Simulation summary

Sn14RuTe13 (R-3)
functional: PBEsol
enthalpy of formation: -0.20 eV atom⁻¹

Ni$_{6}$ZnGa$_{3}$ (P2$_{1}$/m)
functional: r2SCAN
enthalpy of formation: -0.29 eV atom⁻¹

Na$_{18}$Ca$_{2}$Mg$_{20}$RhBi$_{19}$ (P4)
functional: r²SCAN+rVV10
enthalpy of formation: -0.50 eV atom⁻¹

CoNi$_{8}$Cu$_{6}$ (P$\bar{3}$m1)
functional: r2SCAN
modulus of elasticity in shear: 85 GPa
Young's modulus (Y): 222 GPa

LiTa3Os4 (P4/mmm), (312) surface
functional: r2SCAN
γ$_{surf}$: 3.29 J m-2

Cu4Hf7S16 (R-3m)
functional: r2SCAN
bulk elastic modulus: 78 GPa

(110)-oriented W$_{35}$C$_{36}$ surface (Cm)
functional: r2SCAN
γ$_{surf}$: 3.41 J m-2

BiCuOS (P4/nmm)
functional: rev-vdW-DF2
calculated bandgap energy: 0.50 eV
experiment: band gap 1.1 eV (tetragonal ZrCuSiAs type, powder, 300 K, UV-Vis diffuse reflectance)

Mg$_{4}$Ti$_{15}$ReN$_{20}$ (P2/m)
functional: r2SCAN
remark: the magnetic order is undecided
magnetic moment per atom: 0.01 μB per atom

AgAlSiS$_{4}$ (I$\bar{4}$)
functional: HSE06
magnetic moment per atom: 0.00 μB per atom

MgF$_{2}$ (P2/m)
functional: r²SCAN+rVV10
enthalpy of formation: -3.78 eV atom⁻¹
experiment: MgF2 (sellaite, P42/mnm): formation enthalpy -1102 kJ/mol (298 K)

HgAlSiAs$_{3}$ (C222)
functional: r²SCAN+rVV10
modulus of elasticity in shear: 36 GPa
Young's modulus (Y): 93 GPa

Sc8C5 (C2/m), (31-2) surface
functional: r2SCAN
work function Φ: 3.05 eV

Th5N4H8 (C2/m)
functional: r2SCAN
calculated direct band gap: 2.15 eV

YAlSiTe (P$\bar{3}$m1)
functional: r²SCAN+rVV10
modulus of elasticity in shear: 20 GPa
Young's modulus (Y): 52 GPa

Mg$_{2}$VO$_{3}$ (P$\bar{3}$m1)
functional: r²SCAN+U
density: 4.28 g/cm^3
E$_{hull}$ (compound itself excluded from the hull): -1 meV/atom